Calculated properties

Experiment gives SrTiO3 (Pm-3m) a band gap of 3.2 eV (powder, photoelectrochemical photocurrent spectrum). According to WC, cubic strontium titanium trioxide has a calculated VBM–CBM gap of 1.8 eV.

At the r²SCAN level, La2ScAlO6 (P4/mmm) (at p = 8 GPa) shows a unit-cell edge length a of 3.897 Å, a cell length c of 7.665 Å, a ρ of 6.358 g/cc, a mean NN distance of 2.050 Å, a minimum distance from Sc to its nearest neighbors of 1.949 Å and a distance from Sc to its farthest first-shell neighbor of 2.039 Å.

According to PBEsol, PdAuAg6 (P4/mmm) (-0.8% isotropic strain within the (001) plane) has a DOS within ~0.2 eV of EF of 0.225 states/eV per atom, a ΔE vs. the undeformed cell of 0.860 meV/atom and a half-trace of the in-plane stress tensor (compression negative) of -0.901 GPa.

At the PBEsol level, PdNi (R-3m) (+1.5% isotropic strain within the (0001) plane) shows an εzz (z normal to the (0001) plane) of -1.098 %.

At the SevenNet-l3i5 (machine-learned potential) level, HfNbCN (P4/mmm) (remark: without LO-TO splitting) shows a maximum zone-center phonon frequency (no LO-TO splitting) of 550 cm⁻¹.

At the optB88-vdW level, TaNbAs2 (Imm2) (-1% isotropic strain within the (001) plane) shows a volume per atom of 18 A^3/atom.

At the PBEsol level, Hf3Mo3C2N4 (P-3m1) (at p = 10 GPa) shows a volume per atom of 11 A^3/atom.

In experiments on Zr3Ag (P4/mmm), the volume is 20.78 Å³/atom (diffraction). According to r²SCAN, Zr3Ag (Pm-3m) has a volume per atom of 21 A^3/atom.

According to PBEsol, CdBiS2Cl (Pnma) (-3% isotropic strain within the (100) plane) has a distance from Cl to its farthest first-shell neighbor of 2.638 Å and an εzz (z normal to the (100) plane) of 3.871 %.

At the r²SCAN level, TaNbWC3 (P3m1) shows a unit-cell edge length a of 3.139 Å, a cell length c of 7.679 Å, a ρ of 12.51 g/cc, a mean NN distance of 2.207 Å, a minimum distance from W to its nearest neighbors of 2.184 Å and a distance from W to its farthest first-shell neighbor of 2.204 Å.

According to SevenNet-0 (machine-learned potential), AlI3O9 (P63) has a volume per atom of 15 A^3/atom.

At the PBE+D3(BJ) level, MoSSe (P-6m2) (+1% uniaxial strain along [0001]) shows a lowest zone-center optical phonon frequency (negative if imaginary) of 31.76 cm⁻¹.

At the PET-OMAD-S (machine-learned potential) level, GeSb2Se2Te2 (Imm2) (remark: without LO-TO splitting) shows a maximum zone-center phonon frequency (no LO-TO splitting) of 193 cm⁻¹.

At the r²SCAN level, Mo3Re (P4/mmm) shows a DOS within ~0.2 eV of EF of 0.798 states/eV per atom and an average vF of 5.547 10⁵ m/s.

According to PBEsol, InYAl2N4 (Cm) has a calculated direct gap Eg,dir of 1.936 eV.

According to PET-OMat-S (machine-learned potential), In2PAs (Pm) has a lowest zone-center optical phonon frequency (negative if imaginary) of 41.20 cm⁻¹.

According to r2SCAN+D3(BJ), Cs2Se3 (Cmc21) (remark: doubtful: it includes the strain energy of another functional's geometry) has a formation energy per atom of -1.0 eV per atom.

According to PBEsol, diniobium pentoxide (Nb2O5) (Pbam) has a ΔE (vs. I4/mmm phase) of -65.15 meV/atom.

At the PBE level, osmium(VI) oxide (OsO3) (Pm-3m) shows an average vF of 6.812 10⁵ m/s, a GH of 116.2 GPa, a modulus of elasticity (Hill average) of 298.6 GPa, a C11 of 566.8 GPa, a C12 of 64.25 GPa and a C44 of 65.23 GPa.

At the LAK level, CdZnSSe (P3m1) shows a harmonic mean of the directional hole effective masses of 0.430 m0.

According to rev-vdW-DF2, GePbCSn (P3m1) has a DOS within ~0.2 eV of EF of 0.307 states/eV per atom.

According to PBE, Al5PAs3Sb (Imm2) has a distance from P to its farthest first-shell neighbor of 2.432 Å.

At the PBEsol level, In3Ga2N5 (Cm) (uniaxial ε_[010] = +1.5%, ε⊥ = 0) shows a mean NN distance of 2.015 Å, a minimum distance from In to its nearest neighbors of 2.144 Å and a distance from In to its farthest first-shell neighbor of 2.183 Å.

At the revTPSS level, Si4GeSn3 (Cmm2) shows a formation energy per atom of 0.1 eV per atom.

At the PBEsol level, TiWO5 (Pmn21) shows a ρ of 5.644 g/cc, a mean NN distance of 1.814 Å, a unit-cell edge length a of 3.792 Å, a cell parameter along the b axis of 3.852 Å, a cell length c of 12.56 Å and a mean Ti-site bond distance (CN = 5) of 1.955 Å.

When unstrained Ba2TiZrO6 (alloy, Pm-3m) is measured, the band gap is 3.3 eV (diffuse reflectance). According to LAK, Ba2TiZrO6 (P4/mmm) (ε_[100] = -1%, uniaxial) has a calculated VBM–CBM gap of 2.9 eV.

According to PBEsol, stannite copper cadmium germanium selenide (I-42m) (-3.6% isotropic strain within the (001) plane) (remark: doubtful) has a half-trace of the in-plane stress tensor (compression negative) of -2.804 GPa.

According to r2SCAN+SOC, ThCu2Si2 (P4/nmm) has a formation energy per atom of -0.6 eV per atom.

According to PBEsol, CdPt7 (Fm-3m) has a GH of 71.28 GPa, a modulus of elasticity (Hill average) of 195.9 GPa, a C11 of 328.9 GPa, a C12 of 224.9 GPa and a C44 of 88.08 GPa.

At the PBEsol level, cadmium selenogallate (CdGa2Se4) (I-4) (cell parameters taken from CdGa2S4) shows a mean NN distance of 2.397 Å and a mean Se-site bond distance (CN = 3) of 2.439 Å.

At the MACE-MPA-0 (machine-learned potential) level, Na2H4NiSe2O10 (P-1) (-1% isotropic strain within the (100) plane) shows a volume per atom of 11 A^3/atom.

At the PBE level, SiSbAsO7 (P63) (at 20 GPa) shows a harmonic mean of the directional hole effective masses of 1.316 m0.